At the DFT-PBE level, BaPbRu₂O₆ (barium lead ruthenium oxide) (P4/nbm) shows a net magnetic moment μ of 0.3 μ_B/atom.
At the DFT-r2SCAN level, MnSeO4 (Cmcm) (spins alternating (001) planes) shows a net magnetic moment μ of 0.0 μ_B/atom.
At the mBJ level, rutile NiF₂ (+1.6% uniaxial deformation along [110]) shows a net magnetic moment μ of 0.0 μ_B/atom.
According to PBE+rVV10L, intermetallic CuRuCoNi (F-43m) has a net magnetic moment μ of 1.0 μ_B/atom.
According to DFT (LDA), CrBr₂ (chromium bromide) (C2/m) (pressure: 3 GPa) (remark: not the ground state; doubtful: it relaxed to a cell whose proportions differ from the given one's by over 8%) has a net magnetic moment μ of 1.3 μ_B/atom.
At the DFT-PBE level, La₂NiSnO₆ (lanthanum nickel tin oxide) (Fm-3m) (pressure: 10 GPa) shows a net magnetic moment μ of 0.2 μ_B/atom.
In the lab, Fe0.333Co0.333Ni0.333 (alloy, Fm-3m) at ambient pressure shows a saturation moment per atom of 1.702 μB (5 K, SQUID magnetometry). According to DFT-PBEsol, intermetallic FeCoNi (I4mm) (pressure: 4 GPa) has a net magnetic moment μ of 1.6 μ_B/atom.
According to DFT-PBE, Fe3Co4Ni5 (Pmm2) has a net magnetic moment μ of 1.5 μ_B/atom.
According to rev-vdW-DF2, LiFeAs (lithium iron arsenide) (P4/nmm) (+0.5% uniaxial deformation along [001]) has a net magnetic moment μ of 0.1 μ_B/atom.
At the DFT (LDA) level, CrAlCl₆ (chromium aluminum chloride) (R3) shows a net magnetic moment μ of 0.4 μ_B/atom.
According to DFT-HSE06, K₂MnCoF₆ (potassium manganese cobalt fluoride) (P4/mmm) (+2.4% uniaxial deformation along [100]) (remark: not the ground state) has a net magnetic moment μ of 0.8 μ_B/atom.
At the LDA (VWN) level, intermetallic MnFe₂Au (Pmm2) (remark: not the ground state) shows a net magnetic moment μ of 2.1 μ_B/atom.
At the PBE+U level, NaPbFe2F9 (C2/c) shows a net magnetic moment μ of 0.0 μ_B/atom.
Measurements on Fe0.5Ni0.5 (alloy, Fm-3m) find a saturation moment per atom of 1.56 μB (single crystal, 300 K, disordered, volume magnetization). According to SCAN, intermetallic NiFe (P-6m2) has a net magnetic moment μ of 1.7 μ_B/atom.
Experimentally, unstrained AgCrSe2 (hexagonal delafossite-type, polar R3m) has a saturation moment per atom of 0.7 μB (single crystal, in a saturating field, pulsed-field magnetization). According to DFT-PBE, AgCrSe2 (R3m) (+1% biaxial strain in the (0001) plane, other dimensions held) has a net magnetic moment μ of 0.8 μ_B/atom.
At the DFT-PBEsol level, intermetallic CaCdMn₂Bi₄ (Pmm2) shows a net magnetic moment μ of 0.0 μ_B/atom.